Crystal	Space group	System	lab value	Theory	Remark	Formation enthalpy [eV/atom]
Ga<sub>2</sub>HgS<sub>4</sub>	Aem2	-	-	DFT (PBEsol)	-	-0.55
GeZn<sub>5</sub>	R32	-	-	PET-OMat-S (machine-learned potential)	doubtful: it relaxed to a cell whose proportions differ from the given one's by over 8%	0.08
Co<sub>2</sub>Ti	P6<sub>3</sub>/mmc	-	-	rVV10	doubtful: it includes the strain energy of another functional's geometry	-0.29
TaW2Si6	C2/m	-	-	TPSS	doubtful: it includes the strain energy of another functional's geometry	-0.43
TiTa2Nb2N5	R3m	-	-	PET-OMat-S (machine-learned potential)	-	-1.09
HfVCd	I4mm	-	-	AM05	doubtful: it includes the strain energy of another functional's geometry	0.17
WMo	Cmmm	-	-	DFT (PBEsol)	doubtful: it includes the strain energy of another functional's geometry	0.00
MoSeTe	P-6m2	-	-	PBE+D3(BJ)	-	-0.45
Mn<sub>3</sub>NiZn<sub>4</sub>	Cmmm	-	-	SevenNet-l3i5 (machine-learned potential)	-	-0.03
Cr4OS3Cl4	Pmm2	-	-	rev-vdW-DF2	-	-1.08
Ag<sub>9</sub>AuGeIn	Pm	-	-	vdW-DF-cx	-	0.00
Co<sub>4</sub>Si<sub>4</sub>TiZr	C2/m	-	-	DFT (PBEsol)	-	-0.78
SeTe<sub>3</sub>Zr<sub>2</sub>	Pm	-	-	SCAN	doubtful: it includes the strain energy of another functional's geometry	-1.11
AgCuMnF6	P42nm	-	-	PBE+U	-	-2.10
CaO<sub>3</sub>Sb	Pm-3m	-	-	DFT (PBE)	-	-1.76
BaHfO<sub>6</sub>SrZr	P4<sub>2</sub>/mmc	-	-	optB88-vdW	doubtful: it includes the strain energy of another functional's geometry	-3.72
HfTiO4	P4/nbm	started as Pban	HfTiO4 (orthorhombic alpha-PbO2 type, disordered, Pbcn): formation enthalpy = -2034 kJ/mol (powder, 298 K, oxide-melt solution calorimetry with tabulated oxide enthalpies)	PW91	-	-3.35
CHfNNb	P4/mmm	-	-	SCAN	-	-1.29
NbSSe<sub>3</sub>W	P3m1	-	-	DFT (r2SCAN)	doubtful: it includes the strain energy of another functional's geometry	-0.85
GeO<sub>6</sub>Si<sub>2</sub>	C222	-	-	DFT (r2SCAN)	-	-2.57
S<sub>3</sub>SeSnTi	P3m1	-	-	PBE+D3(BJ)	-	-0.88
C<sub>3</sub>Pb<sub>3</sub>Si<sub>2</sub>	Pm	-	-	PBE+SOC	doubtful: it includes the strain energy of another functional's geometry	0.89
Ga<sub>6</sub>PS<sub>4</sub>Sb	C2/m	-	-	DFT (PBE)	-	-0.28
Mg<sub>2</sub>P<sub>2</sub>Pb	P-4m2	-	-	MACE-MPA-0 (machine-learned potential)	-	-0.28